compound & space group & system & functional & remark & result & experiment \\
\hline
HfAuAg & I4mm, tetragonal & - & PBEsol & - & V/N 17.9 Å3/atom & - \\
TaNb3AsP3 & Cm & -4.5% biaxial strain in the (001) plane & r²SCAN & - & mean density of states in a window of roughly ±0.2 eV centred on EF 0.121 states/eV per atom; energy difference ΔE with respect to the unstrained lattice 71.64 meV atom⁻¹; average of the two in-plane principal stresses (tension taken as positive) -16.22 GPa & - \\
V2NbCo3 & P4/mmm, tetragonal & - & SevenNet-0 (machine-learned potential) & doubtful: it relaxed to a cell whose proportions differ from the given one's by over 8%; without LO-TO splitting & highest Γ-point phonon frequency 193 cm^-1 & - \\
InGa4AlN6 & P3, trigonal & under uniaxial strain of -0.5% in the [0001] direction & r2SCAN+D3(BJ) & - & V/N 11.9 Å3/atom & - \\
LaAuAl & P-6m2, hexagonal & - & optB88-vdW & - & V/N 24.5 Å3/atom & - \\
La4ZnAg2Ga & R3m & R3m order with 25% unlike pairs & PET-OMAD-S (machine-learned potential) & - & V/N 25.9 Å3/atom & - \\
Ca4Ni4Cd & C2/m, monoclinic & - & MACE-MPA-0 (machine-learned potential) & - & lowest zone-center optical phonon frequency (negative if imaginary) 71.03 cm^-1 & - \\
Ru7In3 & C2/m, monoclinic & - & PET-OMAD-S (machine-learned potential) & without LO-TO splitting & highest Γ-point phonon frequency 239 cm^-1 & - \\
Tl2PBi & I-42d & +4.5% shear strain between [001] and [110] & HSE06 & - & calculated bandgap energy 0.00 eV & - \\
chalcopyrite CuGaSe2 & - & ε_biax = -0.8% in the (110) plane & HSE06 & - & calculated Eg^dir 1.457 eV; median of the energy distribution of optical transitions 5.943 eV; energy difference ΔE with respect to the unstrained lattice 1.116 meV atom⁻¹; average of the two in-plane principal stresses (tension taken as positive) -1.121 GPa & unstrained CuGaSe2 (I-42d): band gap = 1.7 eV (experimental value quoted from Samanta) \\
CaMnRuGe2 & I-4m2, tetragonal & UUD spin structure & TM & - & mean density of states in a window of roughly ±0.4 eV centred on EF 0.601 states/eV per atom; spin polarization near EF -4.36 %; largest local magnetic moment (spin contribution) 2.806 μB; energy difference ΔE with respect to the FM-initialised solution 136.0 meV per Mn atom & - \\
ordered Sn0.2Ge0.7Si0.1 & Cm, monoclinic & - & PBEsol & - & V/N 24.6 Å3/atom & - \\